Simulation summary

| crystal | symmetry | case | method | calculated bandgap energy [eV] | experimental value |
|---|---|---|---|---|---|
| LiNbO3-type LiTaO3 | - | - | GGA-PBEsol | 3.79 | band gap 4.6 eV |
| monoclinic BaSr2CaSe4 | P2/m | ε_[100] = -1%, uniaxial | DD-RSH-CAM | 3.57 | - |
| CuAu-ordered InCuS2 | P-4m2 | - | HSE | 1.20 | InCuS2 (I-42d): band gap 1.56 eV (powder, optical transmission) |
| trigonal Nb2SnSe6 | P-3m1 | - | PBEsol+DMFT | 0.00 | - |
| triclinic AlGa3S6 | P1 | - | PBEsol+D3(BJ) | 1.82 | - |
| trigonal MgTlO6Br | P312 | at the lattice parameters of MgTlO6I | WC | 0.00 | - |
| orthorhombic Nb2O5 | Pmmn | - | TASK | 3.24 | Nb2O5 (phase not stated): band gap 3.4 eV (n-type) |
| rhombohedral Ag3AuSe2 | R-3c | - | evGW@r2SCAN | 0.86 | Ag3AuSe2 (I4132): band gap 0.9 eV (powder, diffuse reflectance) |
| tetragonal Ga2MoWO8F2 | P-4m2 | - | DD-RSH-CAM | 6.86 | - |
| 6H-SiC | P6_3mc | biaxially strained by +0.5% in the (10-10) plane | LC-ωPBE | 7.76 | unstrained SiC (6H, P63mc): band gap 3.03 eV (0 K, indirect) |
| tetragonal AgCuGa2Se4 | I-42m | - | GW (G0W0@HSE06) | 0.92 | - |
| rhombohedral Ba2BiTaO6 | - | at 15 GPa | mTASK | 3.17 | Ba2BiTaO6 (R-3): band gap 3.2 eV (film, 40 nm, optical absorption) |